Crystal	Symmetry	Case	Functional	Remark	Calculated direct band gap [eV]	experimental value
AsGa3P2	P3m1, No. 156	-	GW (G0W0 from PBE)	-	2.178	-
BiGeSbTe4	-	2D form	HSE	-	0.960	-
BIn3N6Y2	Cm, No. 8	at the lattice parameters of Sc2In3BN6	DFT-LDA	-	0.933	-
silver indium tantalum oxide (Ag2InTaO5)	P4mm, No. 99	-	r2SCAN+rVV10	doubtful: the gap is so narrow that the bands may be crossed or inverted	0.334	-
InGa3Se4	P3m1	-	HSE06@PBE	-	1.369	-
lithium calcium phosphide (LiCaP)	P-62m, No. 189	-	GGA-PBEsol	-	1.276	-
Ga2AlBAs4	Pm	+1.5% uniaxial strain along [100], other dimensions held	PBEsol0	-	1.926	-
gallium aluminum nitride (Ga5AlN6)	P3m1, No. 156	-	DFT-LDA	-	2.183	-
Br2NbSe2	C2/m, No. 12	(001) plane strained biaxially by +1.2%	HSE06@PBE	-	1.262	-
magnesium cadmium tin oxide (MgCdSn2O6)	R3, No. 146	(11-20) plane strained biaxially by -0.75%	GGA-PBEsol	-	1.571	-
yttrium tantalum niobium oxide (Y2TaNbO8)	Immm, No. 71	at 10 GPa	HSE06@PBE	-	4.519	-
ClNZn2	R3m, No. 160	+2% (0001) biaxial strain, out-of-plane dimension fixed	PBE+D3(BJ)	doubtful: the gap is so narrow that the bands may be crossed or inverted	0.070	unstrained ClNZn2 (Pna21): band gap = 3.21 eV
CI5La3	P-1, No. 2	-	HSE06@PBE	-	0.655	-
Ga2PAs	P-4m2	-	GW (G0W0 from PBE)	-	1.812	GaP0.5As0.5 (alloy, F-43m): smallest direct gap = 2.04 eV (polycrystal, 1e+17 carriers per cm³, 300 K, electroreflectance)
O6Si2Zr	C222, No. 21	-	DFT-LDA	-	5.060	-
wurtzite ZnO	P63mc	-	GGA-PBE	-	0.800	band gap = 3.37 eV (wurtzite)
cubic O3PbTi	Pm-3m, No. 221	-	PBE0	-	3.427	-
SSb2Te2	-	2D form, in-plane strain: -2.4%, biaxial	GGA-PBE	-	0.865	-
hafnium zirconium sulfide (HfZrS4)	-	2D form, +3.6% uniaxial strain along the shortest lattice vector, other dimensions fixed	HSE06@PBE	-	2.390	-
MgZn2O3	Imm2	-	HSE06@PBE	-	3.377	MgZn2O3 (alloy, P63mc): band gap = 3.99 eV (film, optical transmission)
lead platinum sulfide (PbPtS4)	P-3m1, No. 164	at the lattice parameters of SnPtS4	optB88-vdW	doubtful: the gap is so narrow that the bands may be crossed or inverted	0.972	-
tetragonal O2Zr	-	(001) plane strained biaxially by +3%	GW (G0W0 from PBE)	-	4.958	O2Zr (tetragonal, P42/nmc): smallest direct gap = 5.87 eV (film, nanostructure, 5 nm layers in Al2O3 nanolaminate, Al2O3 absorption subtracted, optical transmission and reflection)
Cu2ZnSnS4	I-42m	-	HSEsol	-	1.087	-
SeSiSr3	P3m1, No. 156	at 2 GPa	GW (G0W0 from LDA)	-	1.127	-
h-BN	-	-	GW (G0W0 from PBE)	-	5.106	BN (hexagonal (h-BN), P63/mmc): smallest direct gap = 6.4 eV (film, 300 K, photocurrent spectroscopy)
cadmium zinc sulfide (CdZnS2)	P3m1, No. 156	(0001) plane strained biaxially by +1%	GGA-PBEsol	-	1.273	-
BiSbTe3	-	2D form	HSE06@PBE	-	0.786	-
Hf3S4Se2	P-3m1, No. 164	+2% (0001) biaxial strain, out-of-plane dimension fixed	DFT-LDA	-	0.861	-
AlSb	F-43m	-0.8% uniaxial strain along [110]	HSE	-	2.362	unstrained AlSb (zincblende, F-43m): smallest direct gap = 2.32 eV (77 K, optical)
magnesium zinc oxide (Mg2ZnO3)	P-3m1, No. 164	+2% (0001) biaxial strain, out-of-plane dimension fixed	PBEsol+U	-	3.439	-
tungsten molybdenum oxide (W3MoO12)	Amm2, No. 38	-	PBE0@PBE	-	2.611	-
HfGeSi4N8	Pm	+2.4% biaxial strain in the (001) plane, other dimensions held	GGA-PBEsol	-	2.821	-